First-principles data

| crystal | space group | method | ΔH<sub>f</sub> [eV atom⁻¹] | lab value |
|---|---|---|---|---|
| CsScS<sub>2</sub> | #194 | r2SCAN+rVV10 | -2.01 | - |
| LaPt<sub>2</sub>BeSi | #107 | r²SCAN | -0.96 | - |
| Mg2Ir2SbAs | P-4m2 | r²SCAN | -0.37 | - |
| lizardite-1T (Mg<sub>3</sub>Si<sub>2</sub>O<sub>5</sub>(OH)<sub>4</sub>) | - | r2SCAN+rVV10 | -2.46 | Mg3Si2O5(OH)4 (chrysotile, antigorite): formation enthalpy = -4360 kJ/mol, or -2.5105 eV/atom (298.15 K) |
| lithium azide (LiN<sub>3</sub>) | - | r²SCAN | -0.17 | formation enthalpy = 10.8 kJ/mol (298 K) |
| NaPd<sub>2</sub>H<sub>2</sub> | #139 | r²SCAN | -0.16 | - |
| Ca<sub>3</sub>MgTiN<sub>4</sub> | #52 | r²SCAN | -1.27 | - |
| NaH | #194 | rev-vdW-DF2 | -0.23 | NaH (Fm-3m): formation enthalpy = -56.27 kJ/mol, or -0.2916 eV/atom (powder, 298.15 K, National Bureau of Standards evaluation of thermochemical measurements) |
| LiGaSn | #187 | r²SCAN | -0.27 | - |
| V2O5 | Fdd2 | r2SCAN+rVV10 | -2.42 | V2O5 (Pmmn): formation enthalpy = -370.6 kcal/mol (298.15 K) |
| CeNiGa | #189 | r²SCAN | -0.60 | - |
| SnSO4 | Pnma | r²SCAN | -1.46 | formation enthalpy = -887 kJ/mol |
| NaCaPt<sub>2</sub>P<sub>2</sub> | #187 | GGA-PBEsol | -0.82 | - |
| CaBi | #194 | GGA-PBEsol | -0.80 | - |
| LuCdCCl | #164 | r2SCAN+rVV10 | -0.83 | - |
| TaVH<sub>4</sub> | #141 | r²SCAN | -0.20 | - |
| orthorhombic LaCrO3 | - | r²SCAN | -3.20 | formation enthalpy = -1536 kJ/mol (298.15 K, from solid-state cell emf measured at 875-1175 K) |
| Pr<sub>2</sub>MgPd<sub>4</sub>Ag<sub>2</sub> | #12 | r²SCAN | -0.56 | - |
| PbThTe | #139 | r2SCAN+rVV10 | -1.05 | - |
| AgIn<sub>2</sub>Te<sub>3</sub>I | #8 | r²SCAN | -0.44 | - |
| FeNiSb<sub>4</sub> | #10 | r²SCAN | -0.06 | - |
| CaNi2SiP | I4mm | r²SCAN | -0.81 | - |
| BaB<sub>3</sub>O<sub>5</sub>(OH) | #4 | r²SCAN | -2.54 | - |
| AgTeS | #10 | r²SCAN | -0.01 | - |